Simulation summary

ordered In₀.₅Ga₀.₅P₀.₅As₀.₅ [P3m1], (112̄0)-oriented surface, 8.3 Å thick film by HSE06@PBE -> electron affinity 3.66 eV
ordered Ge₀.₅Si₀.₅O₂ [Cmmm], (100)-oriented surface, 9.2 Å thick film by r²SCAN -> electron affinity 4.74 eV
WSeTe [Pnma], free-standing 2D crystal, 1-layer by DFT-LDA -> electron affinity 3.69 eV
magnesium silicon nitride, (110) slab, ~10 Å thick, indexed on the ordered crystal's axes, outermost Mg replaced by Hg by r²SCAN -> electron affinity 3.31 eV
beta-silicon nitride, (0001)-oriented surface, 5.8 Å thick film by GGA-PBE -> electron affinity 3.83 eV; vs expt.: Si3N4 (amorphous): electron affinity 2.1 eV
wurtzite cadmium sulphide, (112̄0)-oriented surface, 6.3 Å thick film by PBE0@PBE -> electron affinity 3.52 eV; vs expt.: CdS (P63mc): electron affinity 4.5 eV (n-type)
clausthalite (lead(II) selenide), (110)-oriented surface, 4.4 Å thick film by r²SCAN -> electron affinity 3.12 eV; vs expt.: PbSe (Fm-3m): electron affinity 4.2 eV
ordered Hf₀.₅Zr₀.₅O₂ [I4₁/a], (110)-oriented surface, 5.4 Å thick film by RPBE -> electron affinity 2.11 eV
α-germanium monoselenide, free-standing 2D crystal, 1-layer by DFT-LDA -> electron affinity 3.54 eV; vs expt.: GeSe (Pnma): electron affinity 4.27 eV (ionisation energy less the band gap)
gamma-TaNO, (100)-oriented surface, 6.2 Å thick film by PW91 -> electron affinity 5.01 eV
SnO2 [P3121], (10-10) surface, 7.6 Å film by r²SCAN -> electron affinity 5.43 eV; vs expt.: SnO2 (P42/mnm): electron affinity 5 eV
NiGa2S4, sheet by r²SCAN -> electron affinity 3.84 eV
Zn₃STe₂ [Cm], (010)-oriented surface, 12.6 Å thick film by HSE06@PBE -> electron affinity 3.55 eV
zirconium germanate [I4̄m2], (100)-oriented surface, 3.9 Å thick film by GGA-PBEsol -> electron affinity 4.65 eV
CdSe, (10-10) film, about 15 Å thick, with S for the outermost Se by RPBE -> electron affinity 4.48 eV
CdPbS₂ [R3̄m], (101̄0)-oriented surface, 4.6 Å thick film by GGA-PBEsol -> electron affinity 3.85 eV
In6AsP2Sb3 [P31m], (10-10) surface, 20.1 Å film by r2SCAN+D4 -> electron affinity 4.41 eV
Zn2GeO4 [I-42d], (110) surface, 12.6 Å film by HSE06@PBE -> electron affinity 5.17 eV
indium monoselenide [R3m], free-standing 2D crystal, 3-layer slab by DFT-LDA -> electron affinity 4.80 eV; vs expt.: InSe (layered, R3m): electron affinity 4.45 eV (few layers)
wurtzite magnesium telluride, (101̄0)-oriented surface, 11.9 Å thick film by DFT-LDA -> electron affinity 3.82 eV
Al₂Ga₄Sb₃As₃ [Cm], (010)-oriented surface, 12.5 Å thick film by GGA-PBE -> electron affinity 3.93 eV
orthorhombic tridymite (silicon dioxide) [C222₁], (110)-oriented surface, 13.2 Å thick film by r²SCAN -> electron affinity 4.18 eV; vs expt.: SiO2 (amorphous): electron affinity 0.9 eV (298 K)
AlGaS₃ [C2/m], (001)-oriented surface, 6.9 Å thick film by DFT-LDA -> electron affinity 4.99 eV
zinc(II) selenide, (101̄0) slab, with a thickness of about 10 Å by GGA-PBE -> electron affinity 3.84 eV